Simulation summary

Crystal	Symmetry	Case	Method	Calculated energy gap [eV]	observed
PtGeTe	#198	-	HSE06	0.5	-
Zn2SiO4	R-3	-	G0W0 with spin-orbit coupling	6.0	band gap 5.4 eV (willemite)
Ag2HgGeS4	Pc	-	r2SCANh	1.5	-
calcium aluminum silicon nitride	#9	-	HSE06	4.7	CaAlSiN3 (alloy, Cmc21): band gap 5.0 eV
Zn2ScGaO5	P63/mmc	-	G0W0 with spin-orbit coupling	4.4	-
CrRhO3	R32	-	HSE06	3.1	-
V2Mo2O11	#9	-	HSE06	2.5	-
CsSrSb	#62	-	HSE06+D3	2.2	-
RaIn2Te4	#66	-	r2SCAN+rVV10	1.5	-
BaSr(O2)2	C2/m	start: r²SCAN	GW (G0W0 from r2SCAN)	5.2	-
Ge3F8	#14	-	HSE06	5.8	-
Na2Ba4C12H7	#164	-	r²SCAN	0.0	-
MgCoS2	#122	-	r²SCAN	1.4	-
MgZn5Ti12O30	#1	-	HSE06	4.3	-
KMgBO3	P213	-	HSEsol	6.2	-
CsGaCl4	Pnma	-	r2SCAN+rVV10	5.2	-